alpha-CdSO4
functional: r2SCAN
effective mass of electrons: 0.43 m_0

ordered Ga0.5Al0.5As0.5Sb0.5 (R3m, No. 160), +2% biaxial strain in the (10-10) plane, other dimensions held
functional: PBEsol
min. optical phonon freq. at Γ (imag. as negative): 56.41 cm⁻¹

MoN (P63/mmc, No. 194)
functional: revPBE
electronic density of states near the Fermi level (within about 0.2 eV): 0.380 states/eV per atom

ordered Sc0.75Ga0.25N (Pm-3m, No. 221)
functional: PBE
density: 4.845 g/cc
average nearest-neighbour interatomic distance: 2.235 Å
length of lattice vector a: 4.470 Å
mean Ga-site bond distance (CN = 6): 2.235 Å

wurtzite SiGe (P63mc)
functional: HSE06
calculated minimum direct band gap: 1.146 eV

InGaAl2O6 (R3), +1.6% uniaxial strain along [0001]
functional: PBE
volume: 10.2 Å^3/atom

Pt5InAs (P4/mmm, No. 123), +2% biaxial strain in the (100) plane
functional: PBE
c lattice constant: 7.298 Å
density: 16.20 g/cc
average nearest-neighbour interatomic distance: 2.641 Å
shortest As–neighbor distance in the first coordination shell: 2.528 Å
longest As bond length in the first coordination shell: 2.589 Å
out-of-plane strain normal to (100): -2.575 %
measured: unstrained Pt5InAs (P4/mmm): a = 3.998, c = 7.06 Å (powder XRD)

LiBaLuTeO6 (F-43m, No. 216)
functional: LDA+U
hole eff. mass (directional harmonic avg.): 1.002 m_0

ordered Sn0.5Ge0.5O (P4/nmm, No. 129), +1.5% biaxial strain in the (001) plane
functional: LDA
volume: 15.2 Å^3/atom

ordered Hf0.5Ti0.5N (P4/mmm, No. 123)
functional: PBE
bulk modulus K: 269 GPa

NiMn2SnO6 (R3, No. 146)
functional: PBE
length of lattice vector a: 5.184 Å
c lattice constant: 13.94 Å
density: 5.885 g/cc
average nearest-neighbour interatomic distance: 1.997 Å
shortest O–neighbor distance in the first coordination shell: 1.957 Å
longest O bond length in the first coordination shell: 2.180 Å

CdHgSSe (P3m1)
functional: PW91
calculated band-gap energy: 0.00 eV

Nb4Pd3P8 (P-4m2, No. 115)
functional: PET-OMat-S (machine-learned potential)
formation enthalpy: -0.52 eV atom⁻¹

Cs2HgSe (Fm-3m, No. 225), on the lattice of Cs2HgTe
functional: PBEsol
bulk modulus K: 8 GPa

Y3NiAlS7 (P63)
functional: PBE
remark: not the ground state; doubtful
maximum site-projected spin moment: 0.036 μB

ordered Zn0.25Cd0.75S (Cm, No. 8), P1 order with 46% unlike pairs
functional: PBEsol
volume: 23.3 Å^3/atom

Ni9Al2Ge (P-3m1, No. 164)
functional: PBE
net spin moment: 0.11 μ_B/atom

Pb3ZrTi2O9 (Pm, No. 6), +1% biaxial strain in the (010) plane
functional: PBEsol
calculated minimum direct band gap: 2.259 eV

CsCl-type TlBr
functional: r2SCAN
hole eff. mass (directional harmonic avg.): 0.412 m_0
arithmetic mean of the Voigt and Reuss shear moduli: 10.18 GPa
isotropic Young's modulus in the Voigt–Reuss–Hill (VRH) scheme: 26.80 GPa
C11: 41.75 GPa
C12: 15.66 GPa
measured: hole mass = 0.7 m_e (cubic, polaron), shear modulus = 8.9 GPa, Young's modulus = 24 GPa, C11 = 37.8 GPa (cubic, single crystal, 293 K), C12 = 14.58 GPa (cubic, single crystal, 298 K)

ordered Ta0.5Nb0.5WSe4 (P-6m2, No. 187), -1% uniaxial strain along [11-20]
functional: GFN1-xTB (tight binding)
volume: 18.3 Å^3/atom

Mg4As2S (P-6m2, No. 187)
functional: PBEsol+SOC
formation enthalpy: -0.64 eV atom⁻¹

GeAs2S2Te2 (R3m, No. 160)
functional: LDA
volume: 22.5 Å^3/atom

NaV6CuO12 (P2, No. 3)
functional: PBE+U
length of lattice vector a: 5.078 Å
b lattice parameter: 9.216 Å
c lattice constant: 6.062 Å
β angle of the conventional unit cell: 111.6 degrees

HfZr2TiO8 (Pmm2)
functional: LDA
length of lattice vector a: 3.503 Å
b lattice parameter: 7.011 Å
c lattice constant: 5.096 Å
density: 7.122 g/cc
average nearest-neighbour interatomic distance: 1.996 Å